DFT results

## Tl3Ru4O14 (space group C2)
r2SCAN results
remark: the magnetic order is undecided
magnetization M: 0.00 μ_B/atom

## (11$\bar{2}$4)-oriented hexagonal calcium rhodium copper arsenide Ca$_{12}$RhCu$_{11}$As$_{12}$ surface (space group #189)
r2SCAN results
remark: on the RhCu5As6 side of (11−24), next to Ca and Rh
r²SCAN co-adsorption energy of adjacent CH$_{4}$ fragments: -0.61 eV

## CsSc3O5 (space group Cmcm)
r2SCAN results
incompressibility: 85 GPa

## monoclinic CrSiTeO$_{8}$ (space group #14)
HSE06 results
computed minimum vertical gap between the valence and conduction bands: 3.70 eV
computed E$_{g}$^SOC: 3.63 eV

## orthorhombic PbCe2ThGe4O16 (space group C222)
r2SCAN results
volume per atom: 13.5 Å^3/atom

## orthorhombic barium hafnium selenide BaHfSe$_{3}$ (space group #62), start: r²SCAN
G0W0 from r²SCAN results
lowest direct r2SCAN+G0W0 bandgap: 1.44 eV
ΔE$_{g}$ (direct minus fundamental, G0W0 from r²SCAN): 0.00 eV

## Ti4Ge2C3 (space group R-3m)
r2SCAN results
rigidity modulus: 134 GPa
Young's modulus (Y): 323 GPa

## monoclinic gadolinium tungsten oxide Gd$_{2}$W$_{4}$O$_{15}$ (space group #14)
r²SCAN+rVV10 results
theoretical density: 6.40 g/cc
signed distance to the hull of all other phases (positive above): 47 meV per atom
cohesive energy (E$_{coh}$): 6.76 eV/atom

## rhombohedral As$_{2}$Te$_{2}$Se (space group #166)
rev-vdW-DF2 results
volume per atom: 26.7 Å^3/atom

## rhombohedral Cd(OH)Cl (space group #166)
r²SCAN+rVV10 results
incompressibility: 32 GPa

## Li4CaO (space group I4/mmm), (001) surface
r2SCAN results
surface energy σ: 0.45 J m⁻²

## cubic rubidium lithium lanthanum hydride Rb$_{2}$LiLaH$_{6}$ (space group #225)
HSE06 results
E$_{f}$: -0.23 eV/atom

## orthorhombic barium strontium indium oxide Ba$_{5}$SrIn$_{4}$O$_{12}$ (space group #65)
HSE06 results
computed E$_{g}$^SOC: 2.19 eV
theoretical density: 6.36 g/cc
signed distance to the hull of all other phases (positive above): 4 meV per atom

## orthorhombic vanadium gallium carbide V$_{5}$GaC$_{2}$ (space group #71)
r2SCAN results
magnetization M: 0.00 μ_B/atom

## monoclinic CaLaInSnO$_{6}$ (space group #7)
r2SCAN results
incompressibility: 161 GPa

## WP12O24 (space group C2/m)
r2SCAN results
magnetization M: 0.00 μ_B/atom

## tetragonal lanthanum palladium selenide La$_{6}$Pd$_{7}$Se$_{3}$ (space group #123)
r2SCAN results
magnetization M: 0.00 μ_B/atom

## rhombohedral intermetallic La$_{2}$Co$_{6}$Al$_{27}$ (space group #166)
r2SCAN results
theoretical density: 3.69 g/cc
signed distance to the hull of all other phases (positive above): 18 meV per atom
cohesive energy (E$_{coh}$): 4.16 eV/atom
electronic density of states at the Fermi level N(E$_{F}$): 0.15 per eV per atom

## (130)-oriented monoclinic ThSiO$_{4}$ surface (space group #14)
r2SCAN results
surface energy σ: 1.00 J m⁻²

## (10$\bar{1}$0)-oriented hexagonal intermetallic Zr$_{2}$Ga surface (space group #194)
r2SCAN results
surface energy σ: 1.86 J m⁻²

## monoclinic intermetallic HfHg (space group #11)
r2SCAN results
E$_{f}$: -0.09 eV/atom

## tetragonal BaAg$_{2}$GeS$_{4}$ (space group #121)
HSE06 results
computed band gap: 1.70 eV
observed: band gap = 2.02 eV (powder, UV-Vis-NIR diffuse reflectance)

## (110)-oriented cubic niobium cobalt silicide NbCoSi surface (space group #216), ISPIN = 1
r2SCAN results
ionisation energy: 4.27 eV

## trigonal scandium hafnium nitride ScHf$_{2}$N$_{3}$ (space group #164)
r2SCAN results
theoretical density: 10.68 g/cc
signed distance to the hull of all other phases (positive above): 11 meV per atom
cohesive energy (E$_{coh}$): 7.22 eV/atom
electronic density of states at the Fermi level N(E$_{F}$): 0.24 per eV per atom